Calculated properties

Q: What does r2SCAN meta-GGA give for tetragonal PdIr (space group I4_1/amd, no. 141) (using the IrNi cell parameters)?
A: The B_0 is 585 GPa.

Q: What does r2SCAN meta-GGA give for rhombohedral Sr2PI (space group R-3m, no. 166)?
A: The B_0 is 31 GPa.

Task: estimate the rigid-ion Morse (force field) result for ZnSiO3 (space group R32).
Answer: B_0 220 GPa
In experiments on ZnSiO3 (ilmenite), the bulk modulus is 216 GPa (K' assumed 4, static compression XRD).

Q: What does DFT (PBEsol) give for AgPt2CoAl4 (space group Cmmm)?
A: The B_0 is 173 GPa.

Q: What does DFT (PBEsol) give for rhombohedral Al6Si5 (space group R-3c, no. 167) (using the Al6Ge5 cell parameters)?
A: The B_0 is 65 GPa.

Task: estimate the PET-OMat-S (machine-learned potential) result for orthorhombic MnCrSb2O8 (space group Cmmm, no. 65).
Answer: B_0 164 GPa

Q: What does DFT (PBEsol) give for rhombohedral AlLaS3 (space group R-3c, no. 167) (remark: doubtful: the cell is unstable against strain in DFT)?
A: The B_0 is 88 GPa.

Q: What does SevenNet-l3i5 (machine-learned potential) give for Mg2SbN3 (space group C2/c)?
A: The B_0 is 128 GPa.

Q: What does DFT (PBEsol) give for Hf5C4O (space group Immm)?
A: The B_0 is 242 GPa.

Q: What does DFT (PBEsol) give for tetragonal Ni9Co2Fe (space group P4/mmm, no. 123)?
A: The B_0 is 234 GPa.

Task: estimate the SevenNet-0 (machine-learned potential) result for orthorhombic PdMn5 (space group Amm2, no. 38).
Answer: B_0 255 GPa

Q: What does PET-OMat-S (machine-learned potential) give for monoclinic VNbMgO6 (space group Cm, no. 8)?
A: The B_0 is 91 GPa.

Task: estimate the DFT (PBEsol) result for tetragonal Ga5Fe (space group I4/mcm, no. 140).
Answer: B_0 91 GPa

Q: What does PET-OMat-S (machine-learned potential) give for rhombohedral Sn7S5Se2 (space group R-3m, no. 166)?
A: The B_0 is 53 GPa.

Task: estimate the DFT (PBEsol) result for monoclinic AuRbTeSe2 (space group C2/c, no. 15) (using the CsAuTeSe2 cell parameters).
Answer: B_0 12 GPa

Task: estimate the MACE-MPA-0 (machine-learned potential) result for tetragonal RuTi7 (space group I4/mmm, no. 139).
Answer: B_0 129 GPa

Task: estimate the MACE-MPA-0 (machine-learned potential) result for tetragonal Ga2CuIr2CrV2 (space group P-4m2, no. 115).
Answer: B_0 186 GPa

Task: estimate the r2SCAN meta-GGA result for CsHgAlCl6 (space group P312).
Answer: B_0 19 GPa

Task: estimate the DFT (PBEsol) result for MgCd2SSe2 (space group Imm2).
Answer: B_0 53 GPa

Q: What does DFT (PBEsol) give for cubic Ru3LiC (space group Pm-3m, no. 221)?
A: The B_0 is 233 GPa.

Q: What does DFT (PBEsol) give for cubic PbCoIrMn (space group F-43m, no. 216) (using the MnIrCoGe cell parameters)?
A: The B_0 is 393 GPa.

Q: What does rev-vdW-DF2 give for rhombohedral C5N4 (space group R3c, no. 161)?
A: The B_0 is 10 GPa.
In experiments on it, the bulk modulus is 4.4 GPa (equation of state under compression).

Q: What does PET-MAD-S 1.6 (machine-learned potential) give for Be8HfTi3 (space group Fmmm)?
A: The B_0 is 113 GPa.

Task: estimate the MACE-MPA-0 (machine-learned potential) result for trigonal V2ZrSiC4 (space group P3m1, no. 156).
Answer: B_0 145 GPa